Simulation summary

| Compound | Space group | System | Method | Remark | Result | observed |
|---|---|---|---|---|---|---|
| tetragonal CdHf4Rh | P4/mmm | on the lattice of Hf4RhIn | DFT (PBEsol) | - | phonon contribution to the basal-plane electrical resistivity at room temperature 28.21 μΩ cm; phonon-limited resistivity along the c axis at room temperature 79.40 μΩ cm; electron-phonon mass enhancement parameter λ 0.422; electron MFP at room temperature 5.358 nm | - |
| trigonal ordered Mg0.6Zn0.4 | P-3m1 | - | r2SCAN meta-GGA | - | phonon contribution to the basal-plane electrical resistivity at room temperature 7.682 μΩ cm; phonon-limited resistivity along the c axis at room temperature 11.72 μΩ cm; electron-phonon mass enhancement parameter λ 0.224; electron MFP at room temperature 22.42 nm | - |
| Cu2Sn | P4/nmm | - | r2SCAN meta-GGA | - | phonon contribution to the basal-plane electrical resistivity at room temperature 5.963 μΩ cm; phonon-limited resistivity along the c axis at room temperature 7.298 μΩ cm; electron-phonon mass enhancement parameter λ 0.362; electron MFP at room temperature 13.75 nm | - |
| TaTi2C3 | P4/nmm | - | DFT (PBEsol) | - | phonon contribution to the basal-plane electrical resistivity at room temperature 19.65 μΩ cm; phonon-limited resistivity along the c axis at room temperature 30.00 μΩ cm; electron-phonon mass enhancement parameter λ 0.482; electron MFP at room temperature 6.570 nm | - |
| trigonal CaGa2MgPd2 | P-3m1 | - | r2SCAN meta-GGA | - | phonon contribution to the basal-plane electrical resistivity at room temperature 10.81 μΩ cm; phonon-limited resistivity along the c axis at room temperature 43.97 μΩ cm; electron-phonon mass enhancement parameter λ 0.542; electron MFP at room temperature 9.561 nm | - |
| trigonal CO2Zr6 | P-31m | - | DFT (PBEsol) | doubtful | phonon contribution to the basal-plane electrical resistivity at room temperature 144.1 μΩ cm; phonon-limited resistivity along the c axis at room temperature 115.6 μΩ cm; electron-phonon mass enhancement parameter λ 1.080; electron MFP at room temperature 1.410 nm | - |
| hexagonal B4HfY | P6/mmm | 1 + 1 superlattice | DFT (PBEsol) | - | phonon contribution to the basal-plane electrical resistivity at room temperature 6.836 μΩ cm; electron-phonon mass enhancement parameter λ 0.253; electron MFP at room temperature 17.42 nm | - |
| AuPd | I41/amd | on the lattice of PtPd | r2SCAN meta-GGA | - | phonon contribution to the basal-plane electrical resistivity at room temperature 2.950 μΩ cm; phonon-limited resistivity along the c axis at room temperature 3.525 μΩ cm; electron-phonon mass enhancement parameter λ 0.067; electron MFP at room temperature 52.73 nm | unstrained AuPd (alloy, Fm-3m): resistivity = 23.53 μΩ cm (293 K, recommended value from a critical evaluation of measurements) |